Simulation summary

## LaYMg₄Cd₂ (P4/mmm, #123)
HSE12 results
Debye temperature derived from elastic moduli: 279.3 K

## MnPt2Se6, As substituting for Se (next to 1 Mn and 2 Pt) in a sheet, 1 in 18
hybrid DFT (HSE06) results
remark: doubtful: the moment doesn't fit the electron count, so bands are partly filled on this k-mesh
calculated widest gap in the density of states around EF: 0.383 eV
calculated HOMO-LUMO gap: 0.000 eV
net spin magnetization integrated over the cell: 8.5 μB
maximum atom-resolved spin moment: 3.772 μB

## CaYSe₂F (P4/nmm, #129), neutral Y antisite on the Ca site (YCa), 30-atom simulation cell
DFT (r2SCAN) results
average nearest-neighbor outward relaxation at the defect site: -0.078 Å
displacement d_max of the most displaced host atom: 0.123 Å

## Ca5Ga (P4/mmm)
DFT (r2SCAN) results
electronic density of states near the Fermi level (within about 0.2 eV): 0.858 states/eV per atom

## A15 Ti3Ir (Pm-3n)
PET-OMat-S (machine-learned potential) results
cell volume per atom: 15.8 Å3/atom
measured: volume 15.64 Å³/atom (diffraction)

## GdPdAl, (101̄0) slab, ~12 Å thick, outermost Gd replaced by Y
hybrid DFT (HSE06) results
workfunction: 2.96 eV

## HgZn4S3Te2 (R3m)
PBEsol+D3(BJ) results
cell volume per atom: 23.6 Å3/atom

## SnSi₈C (Cm, #8), neutral Si monovacancy (VSi) (site 7 of 8), 30-atom simulation cell
BLYP results
electronic density of states near the Fermi level (within about 0.4 eV): 0.289 states/eV per atom

## L12 Pd₃Sn, Mo substitutional on Pd (MoPd), 1 of 24 replaced
DFT-PBEsol results
remark: doubtful: the moment doesn't fit the electron count, so bands are partly filled on this k-mesh
calculated HOMO-LUMO gap: 0.000 eV

## Co₈Cu (I4/mmm, #139), (0 0 1) facet, film 7.0 angstroms in thickness
hybrid DFT (HSE06) results
remark: doubtful: it includes the strain energy of another functional's geometry
E_surf: 1.60 J m-2

## HfZrAsP (P6̄m2, #187), (112̄0) facet, film 7.4 angstroms in thickness
DFT (r2SCAN) results
workfunction: 3.98 eV

## YbPtGe (Pnma, #62), (0 1 0) facet, film 6.5 angstroms in thickness
DFT-PBEsol results
electronic density of states near the Fermi level (within about 0.2 eV): 2.239 states/eV per atom